DFT results

crystal & symmetry & system & experiment & functional & remark & result \\
\hline
As2 In4 P1 Sb1 & I-4 & - & - & PBEsol & - & theoretical electronic band gap 0.00 eV \\
As4 B3 Ga1 & P-43m & - & - & r²SCAN & - & V/N 15.9 Å³/atom \\
Hg2 S4 Se1 Zn3 & R3m & - & - & PET-OMAD-S (machine-learned potential) & - & polycrystalline shear modulus in the Voigt-Reuss-Hill approximation 22.86 GPa; Young's modulus E in the Hill approximation 61.38 GPa; elastic constant C$_{11}$ 92.58 GPa; elastic constant C$_{12}$ 50.41 GPa; elastic constant C$_{13}$ 45.76 GPa; elastic constant C$_{33}$ 118.0 GPa \\
ordered Hg$_{0.5}$Zn$_{0.5}$O(11-20) & P3m1 & 6.8 Å thin film & - & PBE & - & surface energy 0.28 J/m2 \\
Mo1 S1 Se1 & P-6m2 & Cl dopant on a S site, sublattice concentration 1/8 & - & PBE+D3(BJ) & - & unit cell dimension a 3.220 Å; unit-cell parameter c 12.40 Å; average of the 3 shortest interatomic distances from the doping site 2.529 Å; volume change per atom 0.655 % \\
fluorite-type Al$_{2}$Cu & Fm-3m & - & Al2Cu (I4/mcm): volume 14.96 Å³/atom (diffraction) & SevenNet-l3i5 (machine-learned potential) & - & V/N 16.2 Å³/atom \\
Ni2InSb & Pmn21 & (100) surface, 7.6 Å film & - & MACE-MPA-0 (machine-learned potential) & - & surface energy 0.94 J/m2 \\
AgPb3 & Fm-3m & - & - & SevenNet-l3i5 (machine-learned potential) & - & E$_{f}$ 0.08 eV/atom \\
Al4 As1 Ga1 P4(010) & Cm & 3.9 Å thin film & - & PBE & - & ionization energy 5.85 eV \\
Al2 Ga1 P3 & P3m1 & - & - & PET-OMat-S+D3(BJ) (machine-learned potential) & - & bulk modulus 86 GPa \\
Al5 As3 Ga1 P3 & P3m1 & O dopant on a P site (site 1 of 3), sublattice concentration 1/9 & - & B3LYP & doubtful: the cells may be in different spin or electronic states, so their differences needn't come from the stated change & theoretical width of the largest electronic gap close to E$_{F}$ 0.456 eV \\
Ag1 Cl1 & R-3m & Cd dopant on an Ag site, 12.5% Cd-doped, under +2.4% (111) epitaxial strain & - & PBEsol & - & unit cell dimension a 3.942 Å; unit-cell parameter c 9.268 Å; average of the 6 shortest interatomic distances from the doping site 2.804 Å; volume change per atom 2.535 % \\
ζ′-Au$_{5}$Sn & - & Cu dopant on an Au site (next to 9 Au and 3 Sn), dopant: Cu, 20% & - & r²SCAN & - & unit cell dimension a 5.033 Å; unit-cell parameter c 14.33 Å; average of the 12 shortest interatomic distances from the doping site 2.907 Å; volume change per atom -5.144 % \\
hexagonal close-packed Ir(10-10) & - & 9.4 Å thin film & Ir (phase not stated): work function 5.4 eV (Richardson work function, thermionic emission) & PBEsol & - & E$_{vac}$ − E$_{F}$ 5.67 eV \\
MgZn & Pmma & - & - & r²SCAN & - & electronic DOS in a window of about ±0.4 eV centered on the Fermi energy 0.262 states/eV per atom \\
Ga1 Ni3 & - & (111) surface slab, with a thickness of about 8 Å & - & r²SCAN & - & theoretical electronic band gap 0.00 eV \\